Computed values

Compound	Space group	Case	Theory	Remark	V/N [Å3/atom]	experiment
Cu12Sb4S13 tetrahedrite	-	-	DFT (PBE)	-	19	volume = 19.00 Å³/atom (295 K, diffraction)
orthorhombic perovskite BaZrS3	-	-	revPBE+D3	-	24	-
olivine-type Mg2GeSe4	-	-	rev-vdW-DF2	-	24	-
tetragonal BaTiO3	P4mm	-	r²SCAN+rVV10	-	13	volume = 12.86 Å³/atom (diffraction)
CsCl-type ZrRu	-	-	MS2	-	17	volume = 17.21 Å³/atom (diffraction)
antifluorite Rb2S	Fm-3m	-	revTPSS	-	40	volume = 37.31 Å³/atom (diffraction)
jeppeite (K2Ti6O13)	C2/m	-	r²SCAN0	-	12	volume = 12.73 Å³/atom (diffraction)
rock-salt HoN	-	-	OFR2	-	14	volume = 14.47 Å³/atom (diffraction)
buetschliite (K2Ca(CO3)2)	-	geometry: r2SCAN	AFQMC	in a supercell of 11 atoms, carried to the infinite crystal by the RPA	14	volume = 13.80 Å³/atom (diffraction)
tetragonal Ru2Ge3	-	-	BEEF-vdW	-	16	volume = 14.76 Å³/atom (diffraction)
orthorhombic nickel boride NiB	Cmcm	-	vdW-DF-cx	-	8	volume = 8.02 Å³/atom (diffraction)
ZrPt	Cmcm	-	r²SCAN+rVV10	-	19	ZrPt (Pm-3m): volume = 18.13 Å³/atom (diffraction)
trigonal strontium manganese arsenide SrMn2As2	P-3m1	-	DFT (PBEsol)	-	21	-
rock-salt CrN	Fm-3m	-	MACE-MPA-0 (a learned potential that was trained on PBE), at its own relaxed structure and not DFT's	-	9	volume = 8.92 Å³/atom (diffraction)
NbCo3	P63mc	-	r²SCAN0	-	13	-
Ba3Gd2P4S16	Pbcn	-	vdW-DF3-opt2	-	25	volume = 24.87 Å³/atom (293 K, diffraction)
β-K2SO4-type Tl2SeO4	-	-	PBE+D3	D3 may have made this false	21	volume = 18.91 Å³/atom (diffraction)
cubic praseodymium boride PrB6	Pm-3m	-	revTPSS	-	10	volume = 10.00 Å³/atom (diffraction)
B2 YMg	Pm-3m	-	RPBE	-	28	volume = 27.37 Å³/atom (diffraction)
orthorhombic Cs2CdGe3S8	P212121	-	RPBE	it relaxed far from the starting structure	36	volume = 28.32 Å³/atom (293 K, diffraction)
monoclinic europium tungsten oxide Eu2W3O12	C2/c	-	revPBE+D3	D3 may have made this false	14	volume = 13.89 Å³/atom (diffraction)
cubic Sc-Ni compound ScNi	Pm-3m	-	r²SCAN+rVV10	-	15	volume = 15.94 Å³/atom (diffraction)
triclinic cesium copper sulfide CsCuS6	P-1	-	HSEsol	-	25	volume = 25.24 Å³/atom (diffraction)
full-Heusler Co2FeGa	-	-	PET-OMat (a learned potential that was trained on PBE), at its own relaxed structure and not DFT's	-	12	volume = 11.80 Å³/atom (diffraction)
cubic Laves phase GdRh2	-	-	r²SCAN+D4	-	18	-
orthorhombic SbSBr	Pnma	-	DFT (PBE)	-	31	volume = 26.01 Å³/atom (diffraction)
GaBr3	P21/c	-	BEEF-vdW	-	39	volume = 32.76 Å³/atom (diffraction)
sulvanite Cu3VS4	-	-	hybrid DFT (HSE06)	-	20	volume = 19.59 Å³/atom (diffraction)
tetragonal barium gallium tin selenide Ba4Ga4SnSe12	P-421c	-	AM05	-	29	volume = 28.69 Å³/atom (153 K, diffraction)
KBaB5O9	P21/c	-	DFT (PBE)	-	13	volume = 12.29 Å³/atom (296 K, diffraction)
ferroelectric LiNbO3	-	-	BLYP	-	11	volume = 10.55 Å³/atom (diffraction)
rock-salt EuSe	Fm-3m	-	DFT (PBEsol)	-	27	volume = 29.66 Å³/atom (diffraction)